First-principles data

Crystal  Space group  Case  Method  Result  experiment
CoGaAl  #62  -  r²SCAN  mean ε2 of the transitions between bands from 800 to 2500 nm 27.4; mean absorption of a small sphere in water from 700 to 1350 nm 6.6 μm² per μm³; mean absorption of a small sphere in water from 400 to 700 nm 15.1 μm² per μm³  -
InGeSe3  #162  -  r²SCAN+rVV10  volume 25.6 Å³ per atom  -
β-Li2TiO3  C2/c  -  r²SCAN+U  density 3.44 g/cm³; energy above competing phases -55 meV/atom  density 3.46 g/cm³
MgGa2O4 (magnesium gallium oxide)  #62  (302) surface plane  r²SCAN  surface energy 1.43 J/m²  -
BaAg7Al  Imm2  (013) surface  r²SCAN  surface energy 0.74 J/m²  -
LiCu2Sn  #194  -  r²SCAN  calculated band gap 0.00 eV  -
Ni4Pt  #87  (101) surface plane  r²SCAN  work function 4.50 eV  -
MgMnTi3O8  #31  -  r²SCAN+U  largest atomic moment 3.98 μB; magnetisation 0.00 T; lead of parallel spins over the best other order -3.3 meV per magnetic atom  -
Y3CuSnS7  #173  -  HSE06  lattice thermal conductivity in its best direction at 300 K by the Boltzmann equation in HSE06 1.43 W/(m K)  -
Ba2BiHgO6  #225  -  r²SCAN  spin polarisation of the current, negative for the minority spin 0.00 %; lowest plasma frequency of any direction 3.39 eV; highest plasma frequency of any direction 3.39 eV; resistivity times mean free path 25.3 10⁻¹⁶ Ω m²; resistivity times mean free path, along the best axis 25.3 10⁻¹⁶ Ω m²; resistivity times mean free path, along the worst axis 25.3 10⁻¹⁶ Ω m²  -
Ni4GaO8  #119  (001) surface plane  r²SCAN  work function 5.62 eV  -
HgCd2SeS2  #156  -  r²SCAN+rVV10  calculated band gap 0.39 eV  -
SiS2 (silicon(IV) sulfide)  #72  -  HSE06  calculated least direct gap 4.66 eV; density 1.60 g/cm³; energy above competing phases -443 meV/atom  SiS2 (orthorhombic, Ibam): density 2.02 g/cm³
Al4Si3O12  #98  -  r²SCAN  lattice thermal conductivity in its best direction at 300 K by the Boltzmann equation in r2SCAN 11.35 W/(m K)  -
Rb2BaSnTe4  #14  -  HSE06  calculated least direct gap 2.01 eV  -
ZrAuIn  #216  -  HSEsol  calculated least direct gap 0.90 eV; density 10.20 g/cm³  -
NaCaI3  #70  -  r²SCAN  lattice thermal conductivity along a at 300 K by the Boltzmann equation in r2SCAN 0.50 W/(m K); lattice thermal conductivity along b at 300 K by the Boltzmann equation in r2SCAN 0.43 W/(m K); lattice thermal conductivity along c at 300 K by the Boltzmann equation in r2SCAN 0.65 W/(m K); free path beyond which half of the heat is carried at 300 K by the Boltzmann equation in r2SCAN 12.6 nm; mean lattice thermal conductivity with one isotope of each element at 300 K by the Boltzmann equation in r2SCAN 0.53 W/(m K); share of the heat-carrying phonons' scattering that is by four-phonon collisions at 300 K by the Boltzmann equation in r2SCAN 16.0 %  -
MgGaF3  #160  -  r²SCAN+rVV10  formation energy -2.92 eV per atom  -
CoCu5AgBe3  #99  -  r²SCAN  shear modulus 71 GPa; Young's modulus 186 GPa  -
delafossite CuGaO2  R-3m  -  HSE06  calculated band gap 2.50 eV  band gap 2.55 eV (powder, optical absorption)
LaGdCuTiO6  #11  -  derived from displacements and Berry phases for the dielectric response (r²SCAN+U)  mean frequency of the polar vibrations 159 cm⁻¹  -
NaNbS2  #194  -  G0W0@r²SCAN, with spin-orbit coupling where it matters, at 300 K  density-of-states mass of the electrons by G0W0 2.26 mₑ  -
Rb4Mg3Hg3Te8  #23  -  r²SCAN+rVV10  density 5.27 g/cm³; cohesive energy 2.60 eV/atom  -
YTc2  #198  spin polarization neglected  r²SCAN  volume 18.4 Å³ per atom  YTc2 (P63/mmc): volume 18.43 Å³/atom (diffraction)